MACE-MPA-0 (machine-learned potential) run on L12 Fe3Pd (Pm-3m) finished: volume per atom = 13.0 A^3/atom [expt.: volume = 13.91 Å³/atom (diffraction)]
MACE-MPA-0 (machine-learned potential) run on Mg₂CrO₄ (No. 139) finished: lowest zone-center optical phonon frequency (negative if imaginary) = -193.5 1/cm
SevenNet-l3i5 (machine-learned potential) run on Nb2S5 (C2/m) finished: bulk modulus B = 21 GPa
GGA-PBEsol run on MnHg₂Ga₂ (No. 69) (remark: not the ground state) finished: total magnetic moment per atom = 0.21 μB per atom
GGA-PBE run on Ba₂SnTiO₆ (No. 99) finished: volume per atom = 14.1 A^3/atom
HSEsol run on Zr₂S₃Se, isolated sheet finished: ionization potential (IP) = 6.57 eV
LDA run on moschelite (HgI) (I4/mmm), -0.75% uniaxial strain along [100] finished: volume per atom = 32.1 A^3/atom [expt.: unstrained HgI (I4/mmm): volume = 34.92 Å³/atom (150 K, diffraction)]
GGA-PBE run on CdHgZn₂Te₄ (No. 8), +2% uniaxial strain along [010] (remark: doubtful: the gap is so narrow that the bands may be inverted) finished: electron effective mass m* = 0.03 m_0
PBE+D3(BJ) run on PtS2 (P-3m1) finished: c44 = 49.11 GPa
GGA-PBEsol run on Sn₃PbO₄, isolated sheet, -1.6% uniaxial strain in its plane, at right angles to a shortest lattice vector finished: average nearest-neighbor distance ⟨dNN⟩ = 2.214 angstrom, separation of the outermost nuclei along the surface normal = 2.465 angstrom, minimum first-shell distance around Pb = 2.320 angstrom, distance from lead to the furthest atom in its first coordination sphere = 2.320 angstrom, in-plane transverse strain = 0.016 %
GGA-PBE run on BiTe (No. 166), -0.5% biaxial strain in the (0001) plane finished: a = 4.814 angstrom, unit-cell parameter c = 10.07 angstrom, D_calc = 8.300 g/cm³, average nearest-neighbor distance ⟨dNN⟩ = 3.246 angstrom, minimum first-shell distance around Bi = 3.246 angstrom, distance from bismuth to the furthest atom in its first coordination sphere = 3.246 angstrom [expt.: unstrained BiTe (tsumoite, P-3m1): density = 8.16 g/cm³ (natural mineral, directly measured)]
GGA-PBEsol run on Zn2STe (R3m), -1.6% biaxial strain in the (0001) plane (remark: without LO-TO splitting) finished: ω_max(Γ) = 302 1/cm